Computed values

HfMoFe2Sb2 (R3m), (11-20) surface, 8.4 Å film by RPBE+U (remark: doubtful: it includes the strain energy of another functional's geometry) => surface energy 1.6 J/m²
zirconium triselenide (ZrSe₃) (P2₁/m), two-dimensional (2D) nanosheet, 1L by optB86b-vdW => electron affinity 5.1 eV
beta-Y2Si2O7 (C2/m), (110) surface, 5.4 Å film by GGA-PBEsol => electron affinity 2.4 eV
Cd5S2SeTe2 (R3m) by SevenNet-l3i5 (machine-learned potential) => energy of formation -0.5 eV per atom
RuIr (R-3m) by revPBE => density of states within about 0.2 eV of the Fermi level 0.940 states/eV per atom, mean Fermi velocity 6.854 10⁵ m/s
Ba₂IrO₄ (I4/mmm) by optB88-vdW => calculated band gap 0.0 eV [experiment: Ba2IrO4 (I4/mmm): band gap = 0.11 eV (film, 295 K, optical absorption edge)]
GeCrTe3 (R-3), sheet, 1 layer by DFT-LDA => largest spin moment on one atom 2.843 μB, hole mass (harmonic mean over directions) 0.192 m_e
ordered Sn₀.₅Ge₀.₂₅Si₀.₂₅ (P3m1), neutral antisite Sn on the Ge sublattice (next to 1 Si and 3 Sn), periodic cell with 32 atoms by RPBE => density of states within about 0.4 eV of the Fermi level 0.135 states/eV per atom
Sr₂HfPbO₆ (P4/mmm) by GGA-PBEsol => bulk modulus 150 GPa
SrAgSF (P4/nmm), (100) surface, t_film = 4.0 Å by HSE06@PBE => calculated band gap 2.3 eV
TaNbTc2 (Fm-3m), (110) surface, 9.0 Å film by GGA-PBE => work function 4.6 eV
Y₂Sc₂AlInN₆ (Cm) by PBE0 (remark: doubtful: it includes the strain energy of another functional's geometry) => energy of mixing from Y2Sc3InN6 and Y2Al3InN6 in the C2/m structure 40.35 meV/atom
VW (Cmmm), (100) surface, t_film = 7.7 Å by GGA-PBE => calculated band gap 0.0 eV
HfSnO₄ (Cmmm), N at the O position (next to 2 Hf and 1 Sn), 12.5% N doping, -0.8% biaxial strain in the (010) plane ({110} in the parent tetragonal cell) by GGA-PBEsol => net spin moment of the cell 1 μB, largest spin moment on one atom 0.522 μB
La₃ScGe₃ (P6̄m2) by GGA-PBE (remark: doubtful) => density of states within about 0.2 eV of the Fermi level 0.306 states/eV per atom
La₃Mg (Pm3̄m), (111) surface, t_film = 5.8 Å by optB88-vdW => calculated band gap 0.0 eV